Calculations on La2Au4GeBi (#164) with r²SCAN yield a modulus of rigidity of 15.9 GPa, a Young's modulus of elasticity of 44.7 GPa, a Poisson's ratio of 0.41, a density ρ of 11.6 g/cm³, a modulus of hydrostatic compression of 80.7 GPa and a universal anisotropy index A^U of 0.79.
With r²SCAN, we obtain for Sr2ZnSe3O9 (#2) a modulus of rigidity of 22.5 GPa, a Young's modulus of elasticity of 58.2 GPa, a Poisson's ratio of 0.29, a density ρ of 4.55 g/cm³, a modulus of hydrostatic compression of 46.2 GPa and a universal anisotropy index A^U of 0.48.
With r²SCAN, we obtain for ZnBaB2O5 (#5) a modulus of rigidity of 24.9 GPa, a Young's modulus of elasticity of 65.8 GPa, a Poisson's ratio of 0.32, a density ρ of 4.27 g/cm³, a modulus of hydrostatic compression of 55.0 GPa and a universal anisotropy index A^U of 2.7.
With r²SCAN, we obtain for ZrRhB4 (Pbam) a modulus of rigidity of 142 GPa, a Young's modulus of elasticity of 361 GPa, a Poisson's ratio of 0.27, a density ρ of 6.89 g/cm³, a modulus of hydrostatic compression of 260 GPa and a universal anisotropy index A^U of 0.31.
Calculations on CaMg5 (P6/mmm) with r²SCAN yield a modulus of rigidity of 24.2 GPa, a Young's modulus of elasticity of 58.4 GPa, a Poisson's ratio of 0.21, a density ρ of 1.68 g/cm³, a modulus of hydrostatic compression of 33.2 GPa and a universal anisotropy index A^U of 0.15.
With r²SCAN, we obtain for the Sc-Ir-Pt-Zn compound Sc4IrPt2Zn (#166) a modulus of rigidity of 55.6 GPa, a Young's modulus of elasticity of 147 GPa, a Poisson's ratio of 0.32, a density ρ of 9.79 g/cm³, a modulus of hydrostatic compression of 136 GPa and a universal anisotropy index A^U of 0.09.
With r²SCAN, we obtain for the Sr-Ag-Zn compound Sr4Ag3Zn (#25) a modulus of rigidity of 13.3 GPa, a Young's modulus of elasticity of 34.5 GPa, a Poisson's ratio of 0.30, a density ρ of 4.85 g/cm³, a modulus of hydrostatic compression of 28.5 GPa and a universal anisotropy index A^U of 0.67.
With r2SCAN+rVV10, we obtain for manganese titanium sulfide (MnTi2S6) (#12) a modulus of rigidity of 19.7 GPa, a Young's modulus of elasticity of 50.4 GPa, a Poisson's ratio of 0.28, a density ρ of 3.26 g/cm³, a modulus of hydrostatic compression of 30.8 GPa and a universal anisotropy index A^U of 10.
With r2SCAN+rVV10, we obtain for C14H20MnN2O10 (#2) a modulus of rigidity of 9.4 GPa, a Young's modulus of elasticity of 24.7 GPa, a Poisson's ratio of 0.31, a density ρ of 1.75 g/cm³, a modulus of hydrostatic compression of 16.8 GPa and a universal anisotropy index A^U of 3.3.
Calculations on beta-Fe2O3 with r2SCAN+U yield a modulus of rigidity of 83.2 GPa, a Young's modulus of elasticity of 219 GPa, a Poisson's ratio of 0.32, a density ρ of 5.07 g/cm³, a modulus of hydrostatic compression of 202 GPa and a universal anisotropy index A^U of 0.00. In experiments on Fe2O3 (R-3c), the bulk modulus is 231 GPa (powder, X-ray diffraction under hydrostatic compression below 30 kbar). In experiments on Fe2O3 (hematite, R-3c), the Young's modulus is 200 GPa (approximate), the Poisson's ratio is 0.28 (isotropic polycrystalline average) and the density is 5.12 g/cm³. In experiments on Fe2O3 (α-Al2O3 type (trigonal), R-3c), the shear modulus is 91.04 GPa (polycrystal, 298 K, resonance).
With r²SCAN, we obtain for B2 MnV a modulus of rigidity of 82.6 GPa, a Young's modulus of elasticity of 189 GPa, a Poisson's ratio of 0.15, a density ρ of 6.68 g/cm³, a modulus of hydrostatic compression of 89.4 GPa and a universal anisotropy index A^U of 0.00.
Calculations on Bi5Se5S2 (C2/m) with r2SCAN+rVV10 yield a modulus of rigidity of 14.9 GPa, a Young's modulus of elasticity of 39.7 GPa, a Poisson's ratio of 0.34, a density ρ of 7.44 g/cm³, a modulus of hydrostatic compression of 39.6 GPa and a universal anisotropy index A^U of 0.81.
Calculations on La6CO3N2 (#12) with r²SCAN yield a modulus of rigidity of 66.0 GPa, a Young's modulus of elasticity of 168 GPa, a Poisson's ratio of 0.28, a density ρ of 6.99 g/cm³, a modulus of hydrostatic compression of 125 GPa and a universal anisotropy index A^U of 0.07.
Calculations on CmTaO4 (#13) with r²SCAN yield a modulus of rigidity of 69.7 GPa, a Young's modulus of elasticity of 182 GPa, a Poisson's ratio of 0.31, a density ρ of 10.4 g/cm³, a modulus of hydrostatic compression of 153 GPa and a universal anisotropy index A^U of 0.30.
With r²SCAN, we obtain for YSr2SbO6 (#225) a modulus of rigidity of 73.3 GPa, a Young's modulus of elasticity of 189 GPa, a Poisson's ratio of 0.29, a density ρ of 5.58 g/cm³, a modulus of hydrostatic compression of 147 GPa and a universal anisotropy index A^U of 0.84.
With r²SCAN, we obtain for the Ti-Mn-Bi compound Ti6MnBi2 (#189) a modulus of rigidity of 50.8 GPa, a Young's modulus of elasticity of 130 GPa, a Poisson's ratio of 0.28, a density ρ of 7.52 g/cm³, a modulus of hydrostatic compression of 94.7 GPa and a universal anisotropy index A^U of 0.53.